DFT results

ZnGeO3 [Amm2, No. 38], uniaxially strained by +2.4% along [010], zero transverse strain; rigid-ion Morse (force field); energy relative to the unstrained cell 5.872 meV/atom; uniaxial stress, positive in tension 5.513 GPa
GaSCl [P2_1/m, No. 11], constrained to the AlSCl lattice; HSE06+D3; lowest optical phonon at the zone centre (negative if imaginary) 59.96 cm⁻¹
half-Heusler TiPtGe, under biaxial strain of -1.5% in the (110) plane; LDA; computed band gap 0.77 eV
Hf3Ru2Pt [P4/mmm, No. 123]; r2SCAN; density 14.91 g/cm³; mean distance to the nearest neighbour 2.809 Å; lattice constant a 3.217 Å; lattice constant c 10.04 Å; mean distance from the Pt site to its 8 nearest neighbours 2.873 Å
cubic BaFeO3, P = 6 GPa; PBEsol (remark: without LO-TO splitting); highest zone-center phonon frequency 474 cm⁻¹
VIrRhZn [Imm2]; HSE06; density of states within about 0.4 eV of the Fermi level 0.322 states/eV per atom
CuFeI4 [I-4]; TASK (remark: not the ground state); largest spin moment on one atom 3.831 μB
Cs4Au2PSb [Amm2, No. 38]; PBEsol (remark: doubtful); mean electronic relative permittivity 7.409; long-wavelength refractive index (mean over directions) 2.722
In4SiGe3O14 [P1, No. 1]; r2SCAN (remark: doubtful: the cell isn't fully relaxed); formation energy -2.00 eV per atom
Cs5AgCl4 [I4/mmm, No. 139]; PBEsol; computed band gap 1.37 eV
Sr2ZnSe2F2 [P-4m2, No. 115], constrained to the Sr2ZnTe2F2 lattice; SevenNet-l3i5 (machine-learned potential); lowest optical phonon at the zone centre (negative if imaginary) 31.18 cm⁻¹
zinc-blende GaAs [F-43m], +1.2% uniaxial strain along [111]; GFN1-xTB (tight binding) (remark: without LO-TO splitting); highest zone-center phonon frequency 212 cm⁻¹ [experiment: unstrained GaAs (F-43m): highest zone-centre phonon = 268.2 cm⁻¹ (far-infrared ellipsometry)]
W2TiSiC4 [P3m1, No. 156], under biaxial strain of +1% in the (0001) plane; r²SCAN+rVV10; density of states within about 0.2 eV of the Fermi level 0.471 states/eV per atom
Mg3Y2Lu [P4/mmm, No. 123]; MACE-MPA-0 (machine-learned potential); elastic constant C44 41.33 GPa; Poisson's ratio (Hill average) 0.253
BaAg2HfS4 [I222, No. 23]; r2SCAN (remark: doubtful); mean electron effective mass 0.81 electron masses
KNaMgZnP2 [Pmm2]; HSE06; energy of mixing from KNaMg2P2 and KNaZn2P2 in the P4mm structure -5.334 meV/atom